Simulation summary

Li$_2$WO$_4$-IV by DFT-PBEsol => formation energy -2.27 eV per atom; vs measured: Li2WO4 (hexagonal, R-3): formation enthalpy = -1603.7 kJ/mol (298 K)
tetragonal Cl₄K₂Pt (P4/mmm, no. 123) by DFT-PBE => formation energy -1.39 eV per atom; vs measured: formation enthalpy = -254.7 kcal/mol (298 K)
ThBeC (Cmcm) by rev-vdW-DF2 => formation energy -0.29 eV per atom
H$_2$TeO$_4$ (P2$_1$, #4) by r2SCAN+rVV10 => formation energy -1.05 eV per atom
GdZnSi (P6$_3$/mmc, #194) by DFT-PBE => formation energy -0.63 eV per atom
MoO$_2$ (Pnma, #62) by r2SCAN+U => formation energy -1.95 eV per atom; vs measured: MoO2 (P21/c): formation enthalpy = -588.9 kJ/mol (298 K)
LiScAuSi$_2$ (I-4m2, #119) by DFT (r2SCAN) => formation energy -0.59 eV per atom
KPd$_2$Pb$_2$ (I4/mmm, #139) by DFT (r2SCAN) => formation energy -0.29 eV per atom
Tb$_2$O$_2$S (P-3m1, #164) by DFT (r2SCAN) => formation energy -3.54 eV per atom; vs measured: formation enthalpy = -1763 kJ/mol (powder, average of compiled experimental values)
Hf2(CN2)N2 (Immm) by r2SCAN+rVV10 => formation energy -1.32 eV per atom
TaVRu$_2$ (Fm-3m, #225) by DFT (r2SCAN) => formation energy -0.35 eV per atom
CsYCd$_3$S$_5$ (R3m, #160) by DFT (r2SCAN) => formation energy -1.34 eV per atom
Mo$_3$SI$_4$ (C2/m, #12), NSP calculation by DFT (r2SCAN) => formation energy -0.54 eV per atom
CsSrAs (P4/nmm, #129) by DFT (r2SCAN) => formation energy -1.01 eV per atom
LiScGe (P-62m, #189) by DFT-PBE => formation energy -0.68 eV per atom
NaMnO$_2$ (Cmcm, #63) by r2SCAN+rVV10 => formation energy -1.99 eV per atom
Au3In10 (Pm-3m) by DFT (r2SCAN) => formation energy -0.07 eV per atom
Hg$_3$Cl$_2$ (I4/mmm, #139) by r2SCAN+D3 => formation energy -0.50 eV per atom
Fe2TiAl (Fm-3m) by DFT (r2SCAN) => formation energy -0.26 eV per atom
LiTiIrO$_4$ (Imma, #74) by DFT (r2SCAN) => formation energy -2.16 eV per atom
ScCo$_4$Pd (F-43m, #216) by DFT (r2SCAN) => formation energy -0.21 eV per atom
BaPdTe (P6$_3$/mmc, #194) by DFT (r2SCAN) => formation energy -1.36 eV per atom
Mn2CoNi (Fm-3m) by DFT (r2SCAN) => formation energy -0.25 eV per atom
La$_2$MgBeS$_5$ (Cmc2$_1$, #36) by DFT-PBE => formation energy -1.75 eV per atom
CrO(OH) (Pmn21) by DFT-PBE => formation energy -1.61 eV per atom; vs measured: Cr2O3(H2O) (phase not stated): formation enthalpy = -358 kcal/mol (298 K)
EuZnPBr (R-3m, #166) by r2SCAN+rVV10 => formation energy -1.37 eV per atom
Mg(BF4)2 (P-3m1) by r2SCAN+rVV10 => formation energy -3.28 eV per atom
NaMnTiF$_6$ (P321, #150) by DFT (r2SCAN) => formation energy -3.26 eV per atom
stannite Cu$_2$CdSnSe$_4$ (I-42m, #121) by r2SCAN+rVV10 => formation energy -0.43 eV per atom
Au$_2$Al (Pnma, #62) by DFT (r2SCAN) => formation energy -0.32 eV per atom; vs measured: Au2Al (γ): formation enthalpy = -104.7 kJ/mol, or -0.3617 eV/atom
Pd$_3$Sb (I4/mmm, #139) by DFT (r2SCAN) => formation energy -0.37 eV per atom
CdMnI$_4$ (C2/m, #12) by r2SCAN+U+rVV10 => formation energy -0.78 eV per atom